r²SCAN+rVV10 gives La3AgSnSe7 (P63) a pressure shift rate of the highest-frequency vibrational mode of 3.4 cm-1/GPa, a mode Grüneisen parameter γ of the highest optical phonon of 0.71, a lowest mode gamma of vibrations at 50 cm-1 or higher of 0.5 and a B of 56 GPa.
r2SCAN gives Hf2ZrC2 (R-3m) a pressure shift rate of the highest-frequency vibrational mode of 3.8 cm-1/GPa, a mode Grüneisen parameter γ of the highest optical phonon of 1.04, a lowest mode gamma of vibrations at 50 cm-1 or higher of 0.87 and a B of 159 GPa.
r2SCAN predicts that ZrTi2Ga4 (I4/mmm) has a pressure shift rate of the highest-frequency vibrational mode of 4.8 cm-1/GPa, a mode Grüneisen parameter γ of the highest optical phonon of 1.77, a lowest mode gamma of vibrations at 50 cm-1 or higher of 1.3 and a B of 122 GPa.
r2SCAN predicts that enargite-type copper selenophosphate has a pressure shift rate of the highest-frequency vibrational mode of 6.7 cm-1/GPa, a mode Grüneisen parameter γ of the highest optical phonon of 1.26, a lowest mode gamma of vibrations at 50 cm-1 or higher of -0.8 and a B of 72 GPa.
r2SCAN predicts that hafnium (P63/mmc) has a pressure shift rate of the highest-frequency vibrational mode of 1.8 cm-1/GPa, a mode Grüneisen parameter γ of the highest optical phonon of 1.70, a lowest mode gamma of vibrations at 50 cm-1 or higher of -0.6 and a B of 106 GPa. As measured, Hf (hcp (alpha), P63/mmc) has a bulk modulus of 112.9 GPa (high-pressure XRD).
r2SCAN gives Ni2In3 (P-3m1) a pressure shift rate of the highest-frequency vibrational mode of 4.1 cm-1/GPa, a mode Grüneisen parameter γ of the highest optical phonon of 2.09, a lowest mode gamma of vibrations at 50 cm-1 or higher of 1.4 and a B of 109 GPa.
r2SCAN predicts that CuInSiS4 (I-4) has a pressure shift rate of the highest-frequency vibrational mode of 6.4 cm-1/GPa, a mode Grüneisen parameter γ of the highest optical phonon of 0.57, a lowest mode gamma of vibrations at 50 cm-1 or higher of 0.0 and a B of 47 GPa.
r2SCAN gives niobium diphosphide (C2/m) a pressure shift rate of the highest-frequency vibrational mode of 4.3 cm-1/GPa, a mode Grüneisen parameter γ of the highest optical phonon of 1.56, a lowest mode gamma of vibrations at 50 cm-1 or higher of -0.1 and a B of 158 GPa.
r²SCAN+rVV10 predicts that Sr2Bi (I4/mmm) has a pressure shift rate of the highest-frequency vibrational mode of 3.1 cm-1/GPa, a mode Grüneisen parameter γ of the highest optical phonon of 0.60, a lowest mode gamma of vibrations at 50 cm-1 or higher of 0.6 and a B of 27 GPa.
r2SCAN gives copper germanate (R-3) a pressure shift rate of the highest-frequency vibrational mode of 2.6 cm-1/GPa, a mode Grüneisen parameter γ of the highest optical phonon of 0.22, a lowest mode gamma of vibrations at 50 cm-1 or higher of -3.2 and a B of 74 GPa. As measured, CuGeO3 (Pmma) has a bulk modulus of 40 GPa.
r2SCAN gives CuGeAsSe (R3m) a pressure shift rate of the highest-frequency vibrational mode of 5.6 cm-1/GPa, a mode Grüneisen parameter γ of the highest optical phonon of 1.38, a lowest mode gamma of vibrations at 50 cm-1 or higher of -1.4 and a B of 70 GPa.
r2SCAN gives Gd2GeO5 (P21/c) a pressure shift rate of the highest-frequency vibrational mode of 8.2 cm-1/GPa, a mode Grüneisen parameter γ of the highest optical phonon of 1.00 and a B of 102 GPa.
r2SCAN gives Ag3BiCd2O6 (C2/m) a pressure shift rate of the highest-frequency vibrational mode of 7.2 cm-1/GPa, a mode Grüneisen parameter γ of the highest optical phonon of 1.20, a lowest mode gamma of vibrations at 50 cm-1 or higher of -1.2 and a B of 97 GPa.
r2SCAN predicts that ZnAlON (Pmc21) has a pressure shift rate of the highest-frequency vibrational mode of 6.8 cm-1/GPa, a mode Grüneisen parameter γ of the highest optical phonon of 1.52, a lowest mode gamma of vibrations at 50 cm-1 or higher of -0.68 and a B of 172 GPa.
r2SCAN gives 10H-zinc sulfide a pressure shift rate of the highest-frequency vibrational mode of 4.8 cm-1/GPa, a mode Grüneisen parameter γ of the highest optical phonon of 1.11, a lowest mode gamma of vibrations at 50 cm-1 or higher of -1.1 and a B of 78 GPa. In the lab, ZnS (sphalerite, F-43m) shows a bulk modulus of 75.2 GPa (isotropic polycrystal average).
r2SCAN predicts that Zr6RuTe2 (P-62m) has a pressure shift rate of the highest-frequency vibrational mode of 3.0 cm-1/GPa, a mode Grüneisen parameter γ of the highest optical phonon of 1.64, a lowest mode gamma of vibrations at 50 cm-1 or higher of 0.9 and a B of 122 GPa.